In2AlN3 (Cmc2_1, No. 36), biaxial ε_∥ = -2.4%, (100) plane by PET-OMat-S (machine-learned potential) => mean atomic volume 14 Å^3/atom
silica (C2, No. 5), biaxial ε_∥ = +2%, (001) plane by DFT-LDA => mean atomic volume 17 Å^3/atom; vs experiment: unstrained SiO2 (P3221): volume 12.55 Å³/atom (diffraction)
thallium tetrafluoroaluminate (P4/mmm, No. 123) by DFT-LDA => mean atomic volume 13 Å^3/atom; vs experiment: volume 14.36 Å³/atom (diffraction)
TiZr2TaSi4 (Pmm2, No. 25) by PET-OMat-S (machine-learned potential) => mean atomic volume 17 Å^3/atom
ZrTi2VSi4 (Pmm2) by PET-MAD-S 1.6 (machine-learned potential) => mean atomic volume 15 Å^3/atom
cubic K2SiF6 (Fm-3m) by DFT (PBEsol) => mean atomic volume 15 Å^3/atom; vs experiment: volume 14.99 Å³/atom (diffraction)
LaNiZn2 (Cmmm), +1.2% uniaxial strain along [010] by DFT (PBEsol) => mean atomic volume 19 Å^3/atom
GeSi7 (C2/m, No. 12), biaxial ε_∥ = -0.75%, (010) plane by r2SCAN meta-GGA => mean atomic volume 20 Å^3/atom